indium monosulfide (InS), 2D form, biaxial in-plane strain ε = +1% by r2SCAN → electron affinity χ 3.6 eV
orthorhombic Zr2SiAs (space group Pmn21) by LDA → cell volume per atom 18 Å^3/atom
monoclinic osmium tetroxide (OsO4) (space group C2/c) by r2SCAN+rVV10 → electron effective mass m* 2.20 m0
monoclinic yttrium indium gallium antimonide (YInGaSb3) (space group C2/m) by PBEsol → mass density 6.861 g/cm3, average nearest-neighbor distance 2.865 angstrom, a-axis lattice constant 18.83 angstrom, lattice parameter b 4.239 angstrom, unit-cell parameter c 8.129 angstrom, β (conventional cell) 107.7 degrees
trigonal Ti3Mo3C2N4 (space group P3m1) by r2SCAN → D(E) averaged from about 0.4 eV below to about 0.4 eV above E_F 0.399 states/eV per atom
LiHV2O6 (space group R3) by PBEsol (remark: doubtful: it includes the strain energy of another functional's geometry) → formation energy per atom -2.0 eV per atom
trigonal ordered W0.25Mo0.75N (space group P-3m1), -2.25% [0001] uniaxial strain by r2SCAN → strain averaged over the two transverse directions 0.610 %
zincblende barium sulfide by LDA → cell volume per atom 41 Å^3/atom [lab value: BaS (Fm-3m): volume 32.58 Å³/atom (diffraction)]
orthorhombic AsSbSeTe2 (space group Imm2) by PBE → formation energy per atom 0.1 eV per atom
Zr2CSn MAX phase (space group P63/mmc), -0.75% equibiaxial strain in (0001) by r2SCAN → cell volume per atom 18 Å^3/atom
orthorhombic yttrium scandium indium nitride (YSc6InN8) (space group Cmmm), +4.5% equibiaxial strain in (001) by PBE → longest Sc–neighbour distance in the first coordination sphere 2.409 angstrom, relative change in the (001) interplanar spacing -1.910 %
Li2O (space group Fm-3m), at 3 GPa by SevenNet-0 (machine-learned potential) → cell volume per atom 8 Å^3/atom [lab value: Li2O (Fm-3m) at ambient pressure: volume 8.22 Å³/atom (diffraction)]
tetragonal samarium ruthenium silicide (SmRuSi) (space group P4/nmm), +2.4% equibiaxial strain in (001) by PBEsol → D(E) averaged from about 0.2 eV below to about 0.2 eV above E_F 3.652 states/eV per atom, spin polarization P close to the Fermi level 92.11 %, max. atomic spin moment m_s 5.496 Bohr magnetons, energy relative to the unstrained structure 13.64 meV/atom, average in-plane stress (tensile positive) 4.837 GPa
In2GaN3 (space group P-3m1) by GFN1-xTB (tight binding) (remark: without LO-TO splitting) → highest phonon wavenumber at q = 0 (without LO–TO splitting) 354 1/cm
trigonal CdZnSSe (space group P3m1), -1% equibiaxial strain in (0001) by PBE → lowest optical phonon frequency at Γ (imaginary shown as negative) 46.29 1/cm
rhombohedral BiSbSTe2 (space group R3m) by LDA (remark: doubtful: the gap is so narrow that the bands may be inverted) → electron effective mass m* 0.18 m0
In4Te2SeS (space group P3m1), +1.5% biaxial strain in the (0001) plane, other dimensions held by r2SCAN → electron effective mass m* 0.09 m0
monoclinic ordered NbAs0.5P1.5 (space group Cm) by PBE → calculated E_g 0.0 eV
rhombohedral ordered Ga0.6Al0.4Sb (space group R3m), P = 1.5 GPa by PBE → a-axis lattice constant 4.358 angstrom, unit-cell parameter c 53.30 angstrom, mass density 4.955 g/cm3, average nearest-neighbor distance 2.665 angstrom, smallest first-neighbour distance of gallium 2.660 angstrom, longest Ga–neighbour distance in the first coordination sphere 2.668 angstrom
MnP-type nickel monosilicide (space group Pnma) by r2SCAN → cell volume per atom 12 Å^3/atom [lab value: volume 12.10 Å³/atom (diffraction)]
tetragonal copper cadmium germanium selenide, -3.6% equibiaxial strain in (001) by r2SCAN → relative change in the (001) interplanar spacing 4.808 %
ordered MoSe1.5Te0.5, 2D form by PBE (remark: doubtful) → electron affinity χ 3.6 eV
Cd6HgSeTe6 (space group Cm) by r2SCAN → electron effective mass m* 0.07 m0
rhombohedral ZrSiC2 (space group R3m) by PBEsol → calculated E_g 0.9 eV